Calculated properties

| formula | symmetry | system | functional | remark | result | experimental value |
|---|---|---|---|---|---|---|
| Hf2CSi | Pmn21 | (100) surface, 4.8 Å film | PBEsol | - | mean distance to the nearest neighbour 2.239 Å; distance between the film's outermost nuclei 3.187 Å; shortest distance between two atoms 2.034 Å | - |
| InLuAsCl | - | 2D sheet | HSE06+D4 | doubtful | electron affinity 2.75 eV | - |
| Nb | Im-3m | (001) surface, 4.9 Å film | r2SCAN+SOC | - | density of states within about 0.2 eV of the Fermi level 0.880 states/eV per atom | - |
| D022 niobium trialuminide | I4/mmm | - | rVV10+SOC | - | density of states within about 0.2 eV of the Fermi level 0.133 states/eV per atom | - |
| Au2O3 | Fdd2 | (010) surface, 12.8 Å film | r²SCAN | - | electron affinity 6.28 eV | - |
| (010) PtCoGeSi surface | Pmc2₁ | 6.0 Å slab | LDA | doubtful: it includes the strain energy of another functional's geometry | surface energy 2.14 J/m2 | - |
| Al₆Co | I4/mmm | - | PBEsol | - | density of states within about 0.4 eV of the Fermi level 0.435 states/eV per atom | - |
| Hf3Se5S | - | As substituting for S in a sheet, 1 in 4 | PBEsol | doubtful | work function 5.75 eV | - |
| K2BiPb3 | R-3m | - | r²SCAN | - | theoretical band gap 0.00 eV | - |
| (010) NiPtGeSi surface | Pmc2₁ | 11.9 Å slab | PBE | - | work function 4.68 eV | - |
| (112̄0) ordered W₀.₅Mo₀.₅Sb surface | P6̄m2 | 3.6 Å slab | PBE | - | density of states within about 0.2 eV of the Fermi level 1.732 states/eV per atom | - |
| (101̄0) Sn₂AuLi surface | P3̄m1 | 15.0 Å slab | rev-vdW-DF2 | doubtful: it includes the strain energy of another functional's geometry | surface energy 0.84 J/m2 | - |
| (110) ordered Ba₀.₇₅Sr₀.₂₅ surface | Fm3̄m | 3.4 Å slab | PBE+D3(BJ) | doubtful: it includes the strain energy of another functional's geometry | surface energy 0.44 J/m2 | - |
| SnSi3Ge4 | I-42m | - | r²SCAN | - | energy of formation 0.04 eV/atom | - |
| ordered Sn₀.₂₅Si₀.₂₅Ge₀.₅O₂ | P1̄ | - | LDA | doubtful: it includes the strain energy of another functional's geometry | energy of formation -2.22 eV/atom | - |
| VMoN2 | P-6m2 | Sn substituting for Mo, 1 in 8 | PBEsol | - | lattice constant a 2.791 Å; lattice constant c 11.02 Å; mean distance from the doped site to its 6 nearest neighbours 2.298 Å; change in volume per atom 1.994 % | - |
| hexagonal close-packed aluminium | - | substitutional bismuth impurity, 1 in 48 | PBE+D3(BJ) | doubtful | density of states within about 0.4 eV of the Fermi level 0.377 states/eV per atom | - |
| ordered Sr₀.₅Ca₀.₅Br₀.₅Cl₁.₅ | R3m | - | MACE-MPA-0 (machine-learned potential) | - | shear modulus (Hill average) 9.34 GPa; Young's modulus (Hill average) 25.64 GPa; highest zone-centre vibration of the computed cell 174.9 cm⁻¹ | - |
| (112̄0) 2H-copper indium oxide surface | - | 5.0 Å slab | LDA | - | electron affinity 4.74 eV | - |
| BAlAsSb | R3m | (11-20) surface, 7.8 Å film | PBE+rVV10L | - | electron affinity 4.39 eV | - |
| Li2BaCaH6 | Fm-3m | - | MACE-MPA-0 (machine-learned potential) | - | elastic Debye temperature 600.8 K | - |
| TiSiC₂ | R3m | - | HSE03 | - | theoretical smallest direct gap 2.018 eV | - |
| (112̄0) ordered Cd₀.₅Hg₀.₅Te surface | R3m | 9.2 Å slab | PBEsol | - | surface energy 0.22 J/m2 | - |
| ordered Cd₀.₅Zn₀.₅Se | P3m1 | - | GLLB-SC | - | theoretical band gap 1.61 eV | Cd0.5Zn0.5Se (alloy, F-43m): band gap = 2.1 eV (experimental value quoted from Adachi's 2009 compilation) |
| ordered PtSe₁.₇₅Te₀.₂₅ | Cm | - | PBE+D3(BJ) | - | lattice constant a 20.49 Å; lattice constant b 3.811 Å; lattice constant c 6.593 Å; density 9.941 g/cm³; mean distance to the nearest neighbour 2.540 Å; β of the conventional cell 108.6 ° | - |
| Rb₂ClF | P4/mmm | - | PBE+D3 | doubtful: the cell and its end members may not have kept one structure | energy of mixing from RbF and RbCl in the Fm-3m structure 105.2 meV/atom | - |
| (112̄0) NiAs-type chromium monotelluride surface | - | 8.3 Å slab | WC | doubtful: it includes the strain energy of another functional's geometry | surface energy 0.63 J/m2 | - |
| HfZr3O8 | P-4m2 | neutral Hf-on-Zr antisite (site 1 of 2), 48-atom cell | LDA | - | theoretical widest gap near the Fermi level 3.971 eV; theoretical gap between filled and empty levels 3.971 eV | - |
| 3R-WS2 | R3m | sheet, 1 layer | rSCAN | - | electron affinity 3.92 eV | - |
| (111) antifluorite potassium sulphide surface | - | 17.0 Å slab | HSE06@PBE | - | theoretical band gap 2.97 eV | - |
| (001) strontium fluoride surface | Pnma | 11.1 Å slab | LDA | - | ionization energy 7.13 eV | SrF2 (Fm-3m): ionisation energy = 10.96 eV (printed as work function, counted from valence band top) |
| Rh2O3 | R-3c | (0001) surface, 7.0 Å film | PBE | - | electron affinity 4.59 eV | - |